Compound; Symmetry; Case; Method; Volume [Å³ per atom]; observed
AlB8In2Ta; P6/mmm; -; DFT-HSE06; 11.2; -
La2HfZrGe2; Immm; -; r²SCAN+D3(BJ)-ATM+SOC; 24.9; -
HgSSe2Zn2; P3m1; -; DFT-r2SCAN; 23.7; -
ordered Rb1.5K1.5TeF; Fmmm; -; r²SCAN+D3(BJ)-ATM; 30.8; -
AgAu2Zn; P4/mmm; -; r²SCAN+rVV10; 16.2; -
hcp Ru; P6_3/mmc; -; GFN1-xTB (tight binding); 14.1; volume 13.57 Å³/atom (diffraction)
BHg2LiSe4; I-4; (001)-plane biaxial strain: +1.5%; WC; 23.0; -
Be3Cd3Se2Te4; P3m1; -; DFT-PBEsol; 26.0; -
rhombohedral BaBiO3; -; uniaxially strained by -0.8% along [0001]; PET-OMat-S (machine-learned potential); 17.2; unstrained BaBiO3 (R-3): volume 16.58 Å³/atom (diffraction)
delafossite CuInO2; R-3m; -; DFT-HSE06; 13.7; volume 13.60 Å³/atom (diffraction)
Au2MgS4; I4_1/a; -; PET-OMat-S (machine-learned potential); 19.7; -
As4CdGeIn2; I-42m; -; DFT-r2SCAN; 26.9; -
ordered Sn0.5Si0.5O2; P-42_1m; -; revTPSS; 10.1; -
TiPdNiGa; F-43m; -; r²SCAN+rVV10; 13.6; -
In2PbGeTe2; Cm; +2% biaxial strain in the (001) plane; DFT (LDA); 34.2; -
PbPt4; I4/m; -; DFT-PBEsol; 16.5; -
BCu2GaTe4; I-4; uniaxially strained by +0.5% along [100]; r²SCAN+D4; 24.2; -
ordered LaZn0.5Cd1.5; P-6m2; -; PET-OMat-S (machine-learned potential); 26.5; -
In3O2; R-3m; -; DFT-HSE06; 19.0; -
In2GaAl3As6; C222; -; DFT-r2SCAN; 24.6; -
RbCuCl2; P4/nmm; -; DFT-PBEsol; 24.4; -
ordered Sb2Se0.5Te2.5; C2/m; -; rev-vdW-DF2; 31.8; -
NbPt4; I4/m; -; DFT-r2SCAN; 15.6; -
TiTa2Al4; I4/mmm; -; rev-vdW-DF2; 17.1; -